Calculated properties

Within optB86b-vdW, ScSI (space group Pmmn, #59) is found to have a cell parameter a of 3.885 angstrom, a lattice parameter b of 5.070 angstrom and a cell parameter along the c axis of 8.865 angstrom.

Within PBEsol, Reuss's bound at 300 K, on the crystal relaxed again in that, alpha-Hf is found to have a bulk modulus B of 111 GPa. Experimentally, it has a bulk modulus of 109 GPa (hcp).

NaBO2 (space group R-3c, #167) was studied in vdW-DF3-opt2, where its cell volume per atom equals 10.8 A^3/atom. As measured, it has a volume of 11.08 Å³/atom (diffraction).

α-NaSbS2 was studied in SCAN, where its cell volume per atom equals 23.8 A^3/atom. In the lab, NaSbS2 (P-1) shows a volume of 23.95 Å³/atom (diffraction).

TiBr2 (space group P-3m1) was studied in rVV10, where its E_form equals -1.07 eV per atom. Experiment gives it a formation enthalpy of -407 kJ/mol (298 K).

Within optB88-vdW, Ti2GeC MAX phase is found to have a cell parameter a of 3.095 angstrom and a cell parameter along the c axis of 12.927 angstrom. Experiment gives it a = 3.079 Å (powder).

Zn2MoO4(SeO3) (space group P21, #4) was studied in r²SCAN+rVV10, where its cell volume per atom equals 13.5 A^3/atom. When Zn2MoO4(SeO3) (P21) is measured, the volume is 13.87 Å³/atom (293 K, diffraction).

Within r²SCAN+D3, pyrochlore Sn2Ta2O7 is found to have a computed band gap of 1.62 eV.

Sr2CuO2Br2 (space group I4/mmm, #139) was studied in RPBE (remark: it relaxed far from the starting structure), where its cell parameter a equals 4.041 angstrom and its cell parameter along the c axis equals 22.073 angstrom. Experimentally, it has a = 3.991, c = 17.136 Å (single crystal, single-crystal X-ray diffraction).

Within LAK, ZnTe is found to have a rigidity modulus μ of the isotropic aggregate of 24.7 GPa, an E_iso of 62.9 GPa, an isotropic Poisson ratio ν of 0.272, a c11 of 66.9 GPa, a c12 of 35.7 GPa and a c13 of 35.7 GPa. In experiments on ZnTe (F-43m), the shear modulus is 23.5 GPa, the Young's modulus is 64 GPa (zincblende, isotropic polycrystal average), the Poisson's ratio is 0.3 (isotropic average of measured elastic constants), the C11 is 71.34 GPa (cubic, single crystal, 298 K, constant E) and the C12 is 40.9 GPa (cubic).

LiGaSe2 (space group Pna21) (on the r2SCAN structure) was studied in G0W0@r²SCAN, where its computed lowest direct bandgap equals 3.81 eV. Measurements on it find a band gap of 3.66 eV (at 80 K, from the optical absorption edge, on a single crystal).

Within B3LYP, CdI2-type VCl2 (space group P-3m1) (remark: it relaxed far from the starting structure) is found to have a computed band gap of 4.49 eV.

Pb7O4(BO3)Br3 (space group C2/c) was studied in rVV10, where its cell volume per atom equals 22.1 A^3/atom. Measurements on Pb7O4(BO3)Br3 (C2/c) find a volume of 21.17 Å³/atom (293 K, diffraction).

Within rVV10, TiN is found to have a magnetic moment per atom of 0.00 Bohr magnetons per atom.

BaNiF4 (space group Cmc21) was studied in r²SCAN, where its cell parameter a equals 4.162 angstrom, its lattice parameter b equals 14.416 angstrom and its cell parameter along the c axis equals 5.785 angstrom. Experimentally, it has a = 4.14 Å (on the paper's own axes).

olivine-type BeAl2O4 was studied in PET-OMat, Reuss's bound at 300 K, on a structure that the potential relaxed and DFT didn't, where its bulk modulus B equals 203 GPa. Measurements on BeAl2O4 (Pnma) find a bulk modulus of 242 GPa (chrysoberyl, single crystal, isothermal, pressure derivative assumed 4, static compression).

BeBr2 (space group Ibam, #72) was studied in BLYP (remark: it relaxed far from the starting structure), where its E_form equals -1.16 eV per atom. Measurements on BeBr2 (Ibam) find a formation enthalpy of -88.4 kcal/mol (298 K).

Within r²SCAN, BiTeI (space group P3m1, #156) is found to have a cohesive energy E_coh of 2.35 eV per atom.

Within revTPSS, alpha-CdSO4 (space group Pmn21) is found to have a cell volume per atom of 12.5 A^3/atom. In the lab, it shows a volume of 12.12 Å³/atom (diffraction).

Within r²SCAN, rock-salt YS is found to have a longitudinal sound speed of 5.88 km/s, a transverse acoustic velocity of 3.18 km/s and a θD of 363 K. When it is measured, the longitudinal speed of sound is 5.794 km/s (single crystal, isotropic average of ultrasonic single-crystal elastic constants), the transverse speed of sound is 3.18 km/s (from the elastic constants, on a single crystal) and the Debye temperature is 358 K (single crystal, calorimetric, low-temperature specific heat).

CoS2 (space group Pa-3) was studied in vdW-DF3-opt2, where its magnetic moment per atom equals 0.32 Bohr magnetons per atom. As measured, it has a saturation moment per atom of 0.28 μB (bulk, printed per Co atom).

D024 HfPd3 (space group P63/mmc, #194) was studied in r²SCAN0, where its cell volume per atom equals 15.6 A^3/atom. As measured, it has a volume of 15.57 Å³/atom (diffraction).

gray As (space group R-3m) was studied in r²SCAN+rVV10, where its cohesive energy E_coh equals 3.06 eV per atom. Experimentally, it has a cohesive energy of 3 eV per atom (sublimation energy).

Within revPBE+D3, CaB6 (space group Pm-3m, #221) is found to have a bulk modulus B of 155 GPa. In the lab, it shows a bulk modulus of 170 GPa (powder, synchrotron XRD in a diamond anvil cell at room temperature).